Computed values

According to mBJ, LiInO2 (Pna21) (at 4 gigapascals) has a computed band gap of 3.44 eV. As measured, LiInO2 (I41/amd) has an optical gap of 4.0 eV (from a Tauc plot, at an unstated temperature, by diffuse reflectance, on a powder).
According to BLYP, RuCuHg2 (P4/mmm) (at the lattice parameters of CoCuHg2) has a D(E) averaged from about 0.2 eV below to about 0.2 eV above E_F of 0.776 states/eV per atom, an average Fermi velocity of 3.803 10⁵ m/s, a spin polarization ratio near the Fermi energy of -33.11 % and a largest local spin magnetic moment μ_spin of 0.624 μ_B.